DFT results

## orthorhombic PdAuSn₈ (space group C222), (001)-plane biaxial strain: -1.5%
DFT-PBEsol results
direction-averaged in-plane stress σ_ip (positive for tension): -1.717 GPa

## monoclinic Ge₈SSe₄Te₃ (space group Pm)
DFT (LDA) results
harmonic mean of the directional hole effective masses: 0.568 m_0

## rhombohedral GeSiN₂ (space group R3m), (0001)-plane biaxial strain: -2%
PBE+D3(BJ) results
energy difference ΔE with respect to the unstrained lattice: 14.97 meV atom⁻¹
direction-averaged in-plane stress σ_ip (positive for tension): -9.319 GPa

## monoclinic YInGa₄Al₂N₈ (space group Pm), uniaxial strain ∥ [100]: -2.4%
GLLB-SC results
electron effective mass m*: 0.23 m_0

## cubic Mo₂Ru (space group Fm3̄m)
DFT-PBE results
mass density: 9.123 g/cm^3
average nearest-neighbor distance: 2.587 angstrom
a-axis lattice constant: 5.975 angstrom
average of the 8 shortest interatomic distances from the Ru site: 2.587 angstrom

## trigonal VSe₂ (vanadium diselenide) (space group P3̄m1), (0001)-plane biaxial strain: +0.75%
PBE+D3(BJ) results
perpendicular strain ε_⊥ along the (0001) normal: -0.573 %

## In2GaAlO6 (space group P-6m2)
rSCAN results
remark: doubtful: it includes the strain energy of another functional's geometry
enthalpy of formation: -2.3 eV per atom

## BiSbTe3, sheet, +3% biaxial strain in its plane
PET-OMAD-S (machine-learned potential) results
remark: without LO-TO splitting
highest phonon wavenumber at q = 0 (without LO–TO splitting): 158 1/cm

## monoclinic SrZrC₄ (space group C2/m)
DFT-PBE results
remark: without LO-TO splitting
highest phonon wavenumber at q = 0 (without LO–TO splitting): 1613 1/cm

## orthorhombic NaOH (sodium hydroxide) (space group Pbcm)
SevenNet-l3i5+D3(BJ) (machine-learned potential) results
enthalpy of formation: -1.4 eV per atom
experiment: NaOH (α, Cmcm): formation enthalpy -426.6 kJ/mol (298 K)

## monoclinic ZrTi₃O₈ (space group P2), uniaxial strain ∥ [001]: +0.8%
GFN1-xTB (tight binding) results
cell volume per atom: 10 Å³ per atom

## B2 LaIn
DFT (LDA) results
bulk modulus B: 59 GPa

## Sc5AlN6 (space group C2/m)
DFT-PBEsol results
cell volume per atom: 11 Å³ per atom

## beta-CoGa
DFT-PBEsol results
enthalpy of formation: -0.3 eV per atom
experiment: formation enthalpy -71 kJ/mol, or -0.37 eV/atom (B2)

## cubic TiSiO₄ (titanium orthosilicate) (space group F4̄3m), (001)-plane biaxial strain: -0.75%
DFT-PBE results
remark: without LO-TO splitting
highest phonon wavenumber at q = 0 (without LO–TO splitting): 1059 1/cm

## rhombohedral ZnMn₃O₇ (space group R3̄), (0001)-plane biaxial strain: +2%
DFT-PBE results
maximum spin magnetic moment on a single atom: 2.974 μ_B

## hexagonal barium zirconium selenide (space group P6₃/mmc), at a pressure of 3 GPa
DFT-HSE06 results
remark: doubtful: the k-points may have missed a band edge, or a crossing of bands
calculated E_g: 0.2 eV

## rutile HfO2 (space group P42/mnm)
DFT-PBEsol results
remark: doubtful
static dielectric constant κ: 26
experiment: HfO2 (phase not stated): static permittivity 25 (gate dielectric)

## trigonal TaMoN₂ (space group P3m1), uniaxial strain ∥ [0001]: +0.5%
DFT-r2SCAN results
cell volume per atom: 10 Å³ per atom

## cubic CsCdF₃ (cesium cadmium fluoride) (space group Pm3̄m), cell parameters taken from CsPbF₃
DFT (LDA) results
calculated minimum direct band gap: 3.276 eV

## monoclinic HfZr₅N₆ (space group C2/m)
PET-OMAD-S (machine-learned potential) results
remark: without LO-TO splitting
highest phonon wavenumber at q = 0 (without LO–TO splitting): 540 1/cm

## orthorhombic BaPbZr₂O₆ (space group Amm2)
DFT-r2SCAN results
remark: doubtful: it includes the strain energy of another functional's geometry
enthalpy of formation: -3.2 eV per atom

## GeSi2O6 (space group C222)
DFT-PBEsol results
enthalpy of formation: -2.5 eV per atom

## body-centered cubic vanadium, at a pressure of 20 GPa
r²SCAN+rVV10 results
cell volume per atom: 12 Å³ per atom
experiment: V (Im-3m) at ambient pressure: volume 13.88 Å³/atom (diffraction)